Calculated properties

Compound & Symmetry & Case & measured & Method & Remark & Highest Γ-point phonon frequency [cm-1] \\
\hline
HfZrTiN$_{3}$ & P3m1 & - & - & SevenNet-0 (machine-learned potential) & without LO-TO splitting & 541 \\
Na$_{2}$TiWO$_{6}$ & P4/mmm & - & - & PET-MAD-S 1.6 (machine-learned potential) & without LO-TO splitting & 837 \\
Ba2TiPbO6 & I4/m & on the lattice of Ba2ZrPbO6 & - & DFT-PBEsol & without LO-TO splitting & 640 \\
ordered Sc$_{0.5}$In$_{0.5}$N & P4/mmm & - & - & DFT (LDA) & without LO-TO splitting & 524 \\
ordered NiGe$_{0.25}$Si$_{0.75}$ & Pm & - & - & PET-OMat-S (machine-learned potential) & without LO-TO splitting & 393 \\
Ba$_{2}$PbSnO$_{6}$ & P4/mmm & - & - & DFT-PBE & without LO-TO splitting & 620 \\
Sr3AsCl3 & Pm-3m & - & - & DFT-PBEsol & without LO-TO splitting & 179 \\
Li$_{6}$NBr$_{3}$ & Fm-3m & under an applied pressure of 16 GPa & - & SevenNet-0 (machine-learned potential) & without LO-TO splitting & 858 \\
In$_{2}$Ga$_{2}$SSe$_{3}$ & P3m1 & +1% (0001) biaxial strain & - & PET-MAD-S 1.6+D3(BJ) (machine-learned potential) & without LO-TO splitting & 295 \\
TiHfSi & P6$_{3}$/mmc & +1.2% (0001) biaxial strain & - & DFT-PBEsol & without LO-TO splitting & 330 \\
Ga4Sb2AsP & P-42m & - & - & PET-MAD-S 1.6 (machine-learned potential) & without LO-TO splitting & 313 \\
Cu$_{2}$O & Pn-3m & - & highest zone-centre phonon 79 meV (Γ4- (Γ15-) mode) & optB88-vdW & without LO-TO splitting & 619 \\
KTlAl$_{2}$F$_{8}$ & Cmmm & - & - & PET-MAD-S 1.6+D3(BJ) (machine-learned potential) & without LO-TO splitting & 657 \\
TaSiC2 & R3m & - & - & DFT-PBEsol & without LO-TO splitting & 720 \\
V2Se5 & I4/mmm & - & - & PET-MAD-S 1.6 (machine-learned potential) & without LO-TO splitting & 291 \\
Fe$_{2}$CoMn & R3m & - & - & PET-OMat-S (machine-learned potential) & without LO-TO splitting & 266 \\
InNa$_{2}$AgO$_{2}$ & I4mm & - & - & DFT-PBEsol & without LO-TO splitting & 533 \\
Ge & - & - & highest zone-centre phonon 301 cm⁻¹ (diamond type, Raman scattering) & PET-OMat-S (machine-learned potential) & without LO-TO splitting & 277 \\
rock-salt TaC & Fm-3m & - & - & PET-OMat-S (machine-learned potential) & without LO-TO splitting & 518 \\
GdGa$_{2}$AlO$_{6}$ & R3 & - & - & MACE-MPA-0 (machine-learned potential) & without LO-TO splitting & 656 \\
ordered Cs$_{0.5}$Li$_{0.5}$Te & P6$_{3}$/mmc & under an applied pressure of 1.5 GPa & - & DFT-PBEsol & without LO-TO splitting & 211 \\
HfZrS$_{2}$Se$_{2}$ & P-3m1 & uniaxial strain ε = +3% along [1-100] & - & r2SCAN+rVV10 & without LO-TO splitting & 324 \\
CuAlO$_{2}$ & P4mm & - & CuAlO2 (rhombohedral delafossite, R-3m): highest zone-centre phonon 767.2 cm⁻¹ (Raman spectroscopy) & MACE-MPA-0 (machine-learned potential) & without LO-TO splitting & 718 \\
CO$_{2}$ & Fd-3m & - & CO2 (alpha-CO2 (cubic), Pa-3): highest zone-centre phonon 2344 cm⁻¹ (film, 65 K, infrared transmission spectroscopy) & DFT (LDA) & without LO-TO splitting & 1405 \\